Simulation summary

Cd4ZnTe5 (cadmium zinc telluride) [I-4] by PET-OMAD-S (machine-learned potential) -> mean atomic volume 32.9 A^3/atom
In3Ga intermetallic [Fmmm] by DFT-PBEsol -> mean atomic volume 23.7 A^3/atom
Mo2WPt6Cu2Ni [Amm2] by MACE-MPA-0 (machine-learned potential) -> mean atomic volume 14.7 A^3/atom
Cs2CaI4 (cesium calcium iodide) [I4/mmm] by DFT-HSE06 -> mean atomic volume 52.5 A^3/atom
Ta3Au2 intermetallic [I4/mmm] by EAM (force field) (remark: doubtful: it relaxed to a cell whose proportions differ from the given one's by over 8%) -> mean atomic volume 18.2 A^3/atom
Al2BNAs2 [Cm] by DFT-PBEsol -> mean atomic volume 15.2 A^3/atom
SrFe2O6 (strontium iron oxide) [P-31m] by DFT-r2SCAN (remark: not the ground state) -> mean atomic volume 12.4 A^3/atom
Sr4Sn2SbP3 [Cm] by DFT-PBEsol -> mean atomic volume 28.4 A^3/atom
Co2Pd3Ni2 intermetallic [R3m] by DFT-PBEsol -> mean atomic volume 12.4 A^3/atom
Co6Fe3Al2In intermetallic [Immm] by DFT-HSE06 -> mean atomic volume 12.5 A^3/atom
Sc6NiPt3Cu6 intermetallic [P-6] by DFT-PBEsol -> mean atomic volume 16.4 A^3/atom
MgTi5 intermetallic [P-6m2] by DFT-PBEsol -> mean atomic volume 17.5 A^3/atom
Sc2RuPd intermetallic [P4/mmm] by r²SCAN+SOC -> mean atomic volume 17.0 A^3/atom
Rb2ReI6 (rubidium rhenium iodide) [Fm-3m] by DFT-PBEsol (remark: not the ground state) -> mean atomic volume 39.3 A^3/atom
PdNiSn intermetallic [P2_1/m] by DFT-PBEsol -> mean atomic volume 15.3 A^3/atom
Sc5Ag4Si [P4/mmm] by DFT-r2SCAN -> mean atomic volume 19.5 A^3/atom
Hf2Mo3Ge4 (hafnium molybdenum germanide) [P2_1/c] by DFT-PBEsol -> mean atomic volume 16.1 A^3/atom
RuBiPb intermetallic [Fdd2] by DFT-PBEsol -> mean atomic volume 23.8 A^3/atom
PuSb [Fm-3m] by PET-OMat-S (machine-learned potential) -> mean atomic volume 30.6 A^3/atom [experiment: volume 30.39 Å³/atom (diffraction)]
PtNi4 intermetallic [I4/m] by EAM (force field) -> mean atomic volume 11.3 A^3/atom
AgZn2AlSe4 [Fmm2] by DFT-PBEsol -> mean atomic volume 23.2 A^3/atom
Te5S [P1] by DFT (LDA) -> mean atomic volume 30.0 A^3/atom
Hf2Ti4In2C (hafnium titanium indium carbide) [I4/mmm] by PET-OMAD-S (machine-learned potential) (remark: doubtful: it relaxed to a cell whose proportions differ from the given one's by over 8%) -> mean atomic volume 17.1 A^3/atom
W2SeTe3 [Pm] by rVV10 -> mean atomic volume 26.2 A^3/atom